Calculated properties

[PBEsol] HfCe₃O₈ [C2/m]: G_H = 85.15 GPa, isotropic Young's modulus in the Voigt–Reuss–Hill (VRH) scheme = 224.6 GPa, VRH Poisson's ratio = 0.319, isotropic aggregate V_P = 6.306 km s⁻¹, polycrystalline transverse sound velocity = 3.252 km s⁻¹
[HSE06] GaIn₂Sb₃ [Imm2], +2.4% uniaxial strain along [100]: calculated energy gap = 0.4 eV
[PBEsol] TaBiBa₂O₆ [C2/m], -1.5% biaxial strain in the (100) plane: average volume per atom = 15 Å^3/atom
[PBE] ordered Na₀.₅Li₀.₅MnO₂ [P2]: hole effective mass m_h* harmonically averaged over directions = 0.924 mₑ, maximum local spin moment = 3.727 μB
[MACE-MPA-0 (machine-learned potential)] NiCoTi₂Si₂ [Amm2], +1.5% biaxial strain in the (010) plane: average volume per atom = 13 Å^3/atom
[PET-OMat-S (machine-learned potential)] Sn₂CoAu [P3m1]: lowest ω_opt(Γ) (< 0 if imaginary) = 39.32 1/cm
[PBE] Mg2ZrO4 [Imma], +3% uniaxial strain along [010], other dimensions held (remark: doubtful): hole effective mass m_h* harmonically averaged over directions = 1.642 mₑ
[HSE06] BAl₂N₃ [P6₃mc]: calculated smallest direct gap = 5.921 eV
[RPBE] PtRh [R3̄m], +3.38% shear strain between [0001] and [11-20]: DOS near E_F (about ±0.2 eV) = 1.867 states/eV per atom, average Fermi velocity = 3.896 10⁵ m/s, strain energy = 4.934 meV/atom, σ_shear = 3.142 GPa
[PBE] AgK₄Cl₅ [Immm] (remark: doubtful): hole effective mass m_h* harmonically averaged over directions = 3.759 mₑ
[LDA] 8H-SiC [P63mc], -1.5% uniaxial strain along [0001]: average volume per atom = 10 Å^3/atom; vs experiment: unstrained SiC (8-layer polytype, P63mc): volume = 10.34 Å³/atom (diffraction)
[PBE] InSc₅N₆ [Cmmm], +1.5% biaxial strain in the (100) plane, other dimensions held: m_e* = 0.28 mₑ
[r2SCAN+rVV10] Al₃B₅N₈ [Amm2], at 4 GPa: calculated smallest direct gap = 3.081 eV
[GFN1-xTB (tight binding)] Ti₄CN₃ [C2/m], +0.8% uniaxial strain along [100]: strain energy = 0.692 meV/atom, applied uniaxial stress (σ > 0 for tension) = 2.339 GPa
[PBE] fluorite cadmium fluoride [Fm3̄m], +2.4% biaxial strain in the (111) plane: strain energy = 3.551 meV/atom, average of the two in-plane principal stresses (tension taken as positive) = 1.917 GPa
[PBEsol] W₄N₃ [I4/mmm]: average volume per atom = 11 Å^3/atom